monoclinic LiLaO2 (P21/c), compare: mixture
functional: LDA
V_LDA: 12.42 Å³/atom
LDA formation energy: -3.104 eV per atom

K3O(N3) (P4/mbm), compare: mixture
functional: LDA
V_LDA: 18.30 Å³/atom
LDA formation energy: -0.738 eV per atom

hexagonal TaOs3SiB (P-62m), compare: mixture
functional: LDA
V_LDA: 12.43 Å³/atom
LDA formation energy: -0.427 eV per atom

cubic YB12 (Fm-3m), compare: mixture
functional: LDA
V_LDA: 7.79 Å³/atom
LDA formation energy: -0.264 eV per atom
measured: volume 8.11 Å³/atom (diffraction)

V-phase Sc2AlSi2, compare: elements
functional: LDA
V_LDA: 16.53 Å³/atom
LDA formation energy: -0.794 eV per atom

tetragonal Ta4MoC5 (I4/m), compare: mixture
functional: LDA
V_LDA: 10.61 Å³/atom
LDA formation energy: -0.537 eV per atom

CrB-type YSi, compare: elements
functional: LDA
V_LDA: 20.58 Å³/atom
LDA formation energy: -0.939 eV per atom
measured: formation enthalpy -135 kJ/mol (298 K)

tetragonal K2PtAt6 (P4/mnc), compare: unasked
functional: LDA
V_LDA: 36.64 Å³/atom
LDA formation energy: -0.622 eV per atom

trigonal KNbF6 (P-31c), compare: structure
functional: LDA
V_LDA: 20.08 Å³/atom
LDA formation energy: -3.325 eV per atom
measured: KNbF6 (P-4c2): volume 16.85 Å³/atom (diffraction)

rhombohedral PbHfO3 (R3c), compare: mixture
functional: LDA
V_LDA: 13.58 Å³/atom
LDA formation energy: -2.815 eV per atom
measured: PbHfO3 (Pbam): volume 13.97 Å³/atom (diffraction)

SrSe7O15 (Pm), compare: mixture
functional: LDA
V_LDA: 13.71 Å³/atom
LDA formation energy: -1.172 eV per atom

monoclinic GeB4O8 (C2/c), compare: mixture
functional: LDA
V_LDA: 10.20 Å³/atom
LDA formation energy: -2.456 eV per atom

cubic Laves phase TiBe2, compare: elements
functional: LDA
V_LDA: 10.44 Å³/atom
LDA formation energy: -0.161 eV per atom
maximum local magnetic moment (LDA): 0.58 Bohr magnetons

Ca2BiF7 (Imm2), compare: mixture
functional: LDA
V_LDA: 12.15 Å³/atom
LDA formation energy: -3.542 eV per atom

Cs3Zr2Cl9 (R-3c), compare: mixture
functional: LDA
V_LDA: 27.26 Å³/atom
LDA formation energy: -2.153 eV per atom

tetragonal RbScSiO4 (I-4), compare: mixture
functional: LDA
V_LDA: 17.99 Å³/atom
LDA formation energy: -3.155 eV per atom